Simulation summary

Q: What does r2SCAN give for Na$_2$Si$_5$O$_{11}$ (space group Cmc2$_1$)?
A: The enthalpy of formation is -2.87 eV per atom.

Q: What does r2SCAN give for Zr$_5$Ge$_3$Te (space group Pc) (ISPIN = 1)?
A: The enthalpy of formation is -0.91 eV per atom.

Q: What does r2SCAN give for KTaB$_2$O$_6$ (space group Cmc2$_1$)?
A: The enthalpy of formation is -2.69 eV per atom.

Task: estimate the HSE06 result for silicon disulfide (space group I$\bar{4}$2d).
Answer: enthalpy of formation -0.75 eV per atom
Experimentally, SiS2 (Ibam) has a formation enthalpy of -0.88 eV/atom (298 K, thermochemical tables).

Task: estimate the r²SCAN+rVV10 result for BaZrPb (space group I4/mmm) (ISPIN = 1).
Answer: enthalpy of formation -0.40 eV per atom

Q: What does r2SCAN give for Ta2Ru3Te (space group I4/mmm)?
A: The enthalpy of formation is -0.32 eV per atom.

Task: estimate the r2SCAN result for VW$_6$Tl (space group P4/nmm).
Answer: enthalpy of formation 0.10 eV per atom

Q: What does r2SCAN give for BeMo$_2$N$_4$ (space group P6$_3$/mmc)?
A: The enthalpy of formation is -0.37 eV per atom.

Task: estimate the optB86b-vdW result for realgar (As4S4) (space group P21/c).
Answer: enthalpy of formation -0.15 eV per atom
Measurements on As4S4 (P21/c) find a formation enthalpy of -36.4 kJ/mol for AsS (realgar (α), 298 K).

Q: What does r²SCAN+rVV10 give for PbPtF$_6$ (space group R$\bar{3}$)?
A: The enthalpy of formation is -2.03 eV per atom.

Q: What does r2SCAN give for Ti$_3$Ge (space group Cmcm)?
A: The enthalpy of formation is -0.45 eV per atom.

Q: What does r2SCAN give for KSc5As4Te2 (space group P-3m1)?
A: The enthalpy of formation is -1.52 eV per atom.

Q: What does r2SCAN give for hafnium (space group Im$\bar{3}$m)?
A: The enthalpy of formation is 0.21 eV per atom.

Q: What does r2SCAN give for Sc$_{13}$N$_{15}$ (space group P4/mmm)?
A: The enthalpy of formation is -1.98 eV per atom.

Task: estimate the r2SCAN result for sodium indate (space group R$\bar{3}$m).
Answer: enthalpy of formation -1.88 eV per atom

Q: What does r²SCAN+U give for Na3MoO5 (space group P42/ncm)?
A: The enthalpy of formation is -1.86 eV per atom.

Task: estimate the r2SCAN result for K3Sc3Po2Se4 (space group C2/m).
Answer: enthalpy of formation -1.63 eV per atom

Q: What does r2SCAN give for ScMnP (space group Cmcm)?
A: The enthalpy of formation is -1.08 eV per atom.

Task: estimate the r2SCAN result for Dy2Ru2GaSi3 (space group P21/m).
Answer: enthalpy of formation -0.88 eV per atom

Task: estimate the r2SCAN result for HgIr$_2$S$_5$ (space group C2/m).
Answer: enthalpy of formation -0.40 eV per atom

Task: estimate the r2SCAN result for Mg$_3$Zn$_5$Mo$_8$O$_{31}$(O$_2$) (space group Pm).
Answer: enthalpy of formation -2.09 eV per atom

Q: What does r2SCAN give for Zr13N15 (space group P-1)?
A: The enthalpy of formation is -1.88 eV per atom.

Task: estimate the HSE06 result for ordered Zn$_2$Ga$_{0.5}$Al$_{2.5}$S$_6$ (space group P3m1).
Answer: enthalpy of formation -0.95 eV per atom

Q: What does r²SCAN+U give for Nd$_{14}$O$_{20}$Se (space group P$\bar{3}$)?
A: The enthalpy of formation is -3.60 eV per atom.